When La3AlO (Pm-3m) is calculated with DFT (PBEsol), the V/N is 25 Å3/atom. When RuRh₂ (P3̄m1) is calculated with vdW-DF2, the V/N is 15 Å3/atom. When Ba6S5Te (C2/m) is calculated with PET-MAD-S 1.6 (machine-learned potential), the V/N is 35 Å3/atom. We ran r2SCAN+D3(BJ) on C2F6O3 (P-1) (at 3 GPa) and found that its V/N is 10 Å3/atom. In experiments on C2F6O3 (P-1) at ambient pressure, the volume is 12.73 Å³/atom (diffraction). When ScOBr (C2/m) is calculated with MACE-MPA-0+D3(BJ) (machine-learned potential), the V/N is 19 Å3/atom. When ScOBr (Pmmn) is measured, the volume is 20.36 Å³/atom (293 K, diffraction). When SnPbGe₂ (Pmc2₁) is calculated with hybrid DFT (HSE06), the V/N is 30 Å3/atom. We ran DFT (PBEsol) on InAl₃NSb₃ (R3m) and found that its V/N is 24 Å3/atom. When BeZn₃Te₄ (P4̄3m) (+0.75% biaxial strain parallel to (111)) is calculated with SevenNet-l3i5 (machine-learned potential), the V/N is 28 Å3/atom. We ran PET-OMat-S (machine-learned potential) on FeIr₃ (P4/mmm) (+2.4% biaxial strain parallel to (110)) and found that its V/N is 14 Å3/atom. When V₃W₅ (Im3̄m) (-0.75% biaxial strain parallel to (110)) is calculated with PET-OMat-S (machine-learned potential), the V/N is 15 Å3/atom. When Hf2RuN3 (Immm) is calculated with hybrid DFT (HSE06), the V/N is 11 Å3/atom. We ran r2SCAN+SOC on Ti₅Pd (Cmmm) (uniaxially strained by +3% along [100]) and found that its V/N is 17 Å3/atom.